| crystal | space group | case | theory | remark | result | experimental value |
|---|---|---|---|---|---|---|
| Ba3SiS4O | No. 160 | external pressure of 1 GPa | HSE | - | lattice constant a 9.196 Å; lattice constant c 10.10 Å; density 3.936 g/cm³; mean distance to the nearest neighbour 2.332 Å; shortest distance from S to its first shell of neighbours 2.122 Å; longest distance from S to its first shell of neighbours 3.526 Å | - |
| layered CrLiO2 | - | +0.8% [0001] uniaxial strain | GGA-PBEsol | not the ground state | lattice constant a 2.910 Å; lattice constant c 14.29 Å; density 4.322 g/cm³; mean distance to the nearest neighbour 2.026 Å; shortest distance from Li to its first shell of neighbours 2.135 Å; longest distance from Li to its first shell of neighbours 2.135 Å | unstrained CrLiO2 (CsCl2I type, R-3m): a = 2.905, c = 14.44 Å |
| Pt6GeSi2 | No. 69 | under biaxial strain of +0.8% in the (001) plane | r²SCAN | - | lattice constant a 5.642 Å; lattice constant b 6.104 Å; lattice constant c 16.75 Å; density 14.96 g/cm³; mean distance to the nearest neighbour 2.495 Å; shortest distance from Si to its first shell of neighbours 2.489 Å | - |
| Fe-Co-Pd compound Fe2Co9Pd | No. 156 | - | GGA-PBEsol | - | lattice constant a 2.499 Å; lattice constant c 24.26 Å; density 9.471 g/cm³; mean distance to the nearest neighbour 2.441 Å; shortest distance from Pd to its first shell of neighbours 2.499 Å; longest distance from Pd to its first shell of neighbours 2.659 Å | - |
| Pb3STeSe | C2/m | +2.4% biaxial strain in the (100) plane | HSE | - | lattice constant a 22.38 Å; lattice constant b 4.503 Å; lattice constant c 7.809 Å; density 7.736 g/cm³; mean distance to the nearest neighbour 3.036 Å; shortest distance from Pb to its first shell of neighbours 2.901 Å | - |
| Pt-Ni-Al compound Pt2Ni3Al5 | No. 123 | - | r²SCAN | - | lattice constant a 2.950 Å; lattice constant c 14.71 Å; density 9.094 g/cm³; mean distance to the nearest neighbour 2.523 Å | - |
| orthorhombic MgSiN2 | Pna21 | - | HSE | - | lattice constant a 5.263 Å; lattice constant b 6.443 Å; lattice constant c 4.978 Å; density 3.163 g/cm³; mean distance to the nearest neighbour 1.819 Å; shortest distance from N to its first shell of neighbours 1.729 Å | a = 5.272, b = 6.473, c = 4.986 Å (300 K, time-of-flight neutron powder diffraction, on the paper's own axes), density = 3.12 g/cm³ (X-ray density, X-ray powder diffraction) |
| Co-Cu-Al compound CoCu6Al7 | No. 10 | under biaxial strain of -0.75% in the (001) plane | r²SCAN | - | lattice constant a 6.516 Å; lattice constant b 2.875 Å; lattice constant c 9.518 Å; density 5.941 g/cm³; mean distance to the nearest neighbour 2.508 Å; shortest distance from Cu to its first shell of neighbours 2.522 Å | - |
| Ge2Si3 | No. 74 | under biaxial strain of -2% in the (010) plane | r²SCAN | - | lattice constant a 3.830 Å; lattice constant b 3.949 Å; lattice constant c 27.01 Å; density 3.732 g/cm³; mean distance to the nearest neighbour 2.352 Å; shortest distance from Si to its first shell of neighbours 2.328 Å | - |
| Co2N (cobalt nitride) | No. 58 | - | GGA-PBEsol | - | lattice constant a 4.224 Å; lattice constant b 4.484 Å; lattice constant c 2.792 Å; density 8.284 g/cm³; mean distance to the nearest neighbour 1.848 Å | a = 4.606 Å (X-ray powder photographs, on the paper's own axes), density = 7.66 g/cm³ (X-ray density) |
| Ir-Au compound Ir5Au | No. 65 | under biaxial strain of +2% in the (100) plane | r²SCAN | - | lattice constant a 3.816 Å; lattice constant b 12.02 Å; lattice constant c 3.958 Å; density 21.19 g/cm³; mean distance to the nearest neighbour 2.688 Å; shortest distance from Au to its first shell of neighbours 2.749 Å | - |
| La3BiSe2 | P-3m1 | at 1 GPa | r²SCAN | - | lattice constant a 4.435 Å; lattice constant c 10.78 Å; density 7.084 g/cm³; mean distance to the nearest neighbour 3.102 Å; shortest distance from Bi to its first shell of neighbours 3.240 Å; longest distance from Bi to its first shell of neighbours 3.240 Å | - |
| Ni2Zr3HfGe2Si2 | No. 8 | - | r²SCAN | - | lattice constant a 9.832 Å; lattice constant b 3.900 Å; lattice constant c 9.595 Å; density 7.885 g/cm³; mean distance to the nearest neighbour 2.489 Å; β of the conventional cell 118.1 ° | - |
| C4H2N2S4 | No. 14 | external pressure of 4.5 GPa | rVV10 | - | lattice constant a 5.047 Å; lattice constant b 9.714 Å; lattice constant c 6.887 Å; density 2.293 g/cm³; mean distance to the nearest neighbour 1.360 Å; mean distance from the S site to its first shell of neighbours 1.674 Å | - |
| Sb2O3 | No. 186 | external pressure of 12 GPa | r²SCAN | - | lattice constant a 7.238 Å; lattice constant c 5.549 Å; density 7.692 g/cm³; mean distance to the nearest neighbour 2.058 Å | Sb2O3 (phase not stated) at ambient pressure: density = 5.76 g/cm³ |
| CaAg2O4 (calcium silver oxide) | No. 88 | - | r²SCAN | - | lattice constant a 5.946 Å; lattice constant c 10.07 Å; density 5.969 g/cm³; mean distance to the nearest neighbour 2.066 Å | - |
| Sc3C2Ge | P63/mmc | -0.75% biaxial strain in the (11-20) plane | GGA-PBEsol | - | lattice constant a 3.244 Å; lattice constant c 19.60 Å; density 4.273 g/cm³; mean distance to the nearest neighbour 2.362 Å; shortest distance from Ge to its first shell of neighbours 2.984 Å; longest distance from Ge to its first shell of neighbours 3.282 Å | - |
| ScGe3O6H3 | No. 160 | external pressure of 3 GPa | r²SCAN | - | lattice constant a 11.14 Å; lattice constant c 4.592 Å; density 3.650 g/cm³; mean distance to the nearest neighbour 1.403 Å; shortest distance from Sc to its first shell of neighbours 2.009 Å; longest distance from Sc to its first shell of neighbours 2.231 Å | - |
| Hf2Ir2Co2GaAl | P-4m2 | -0.8% biaxial strain in the (001) plane | GGA-PBEsol | - | lattice constant a 4.304 Å; lattice constant c 6.213 Å; density 13.79 g/cm³; mean distance to the nearest neighbour 2.649 Å; shortest distance from Ir to its first shell of neighbours 2.643 Å; longest distance from Ir to its first shell of neighbours 2.665 Å | - |
| Hf2N2O | No. 12 | under biaxial strain of -2% in the (001) plane | r²SCAN | - | lattice constant a 13.32 Å; lattice constant b 3.174 Å; lattice constant c 8.227 Å; density 11.65 g/cm³; mean distance to the nearest neighbour 2.099 Å; shortest distance from Hf to its first shell of neighbours 2.034 Å | - |
| MnHgF2 (manganese mercury fluoride) | No. 12 | under biaxial strain of +1% in the (001) plane | GGA-PBEsol | - | lattice constant a 15.66 Å; lattice constant b 3.333 Å; lattice constant c 5.822 Å; density 6.482 g/cm³; mean distance to the nearest neighbour 2.437 Å; shortest distance from Hg to its first shell of neighbours 3.333 Å | - |
| LaCuO3 (lanthanum copper oxide) | No. 167 | - | r²SCAN | - | lattice constant a 5.496 Å; lattice constant c 13.16 Å; density 7.247 g/cm³; mean distance to the nearest neighbour 2.053 Å; shortest distance from Cu to its first shell of neighbours 1.949 Å; longest distance from Cu to its first shell of neighbours 1.949 Å | a = 5.499, c = 13.217 Å (diffraction) |
| Zr2Si (zirconium silicide) | No. 62 | under biaxial strain of -1.2% in the (001) plane | r²SCAN | - | lattice constant a 7.022 Å; lattice constant b 3.840 Å; lattice constant c 8.697 Å; density 5.963 g/cm³; mean distance to the nearest neighbour 2.743 Å; shortest distance from Zr to its first shell of neighbours 2.716 Å | unstrained Zr2Si (C16, I4/mcm): density = 5.96 g/cm³ (calculated from X-ray cell) |
| Sr-Ca-Au-Ga compound SrCaAu2Ga2 | No. 164 | -1% [0001] uniaxial strain | r²SCAN | - | lattice constant a 4.573 Å; lattice constant c 7.654 Å; density 7.919 g/cm³; mean distance to the nearest neighbour 2.849 Å; shortest distance from Ca to its first shell of neighbours 3.126 Å; longest distance from Ca to its first shell of neighbours 3.128 Å | - |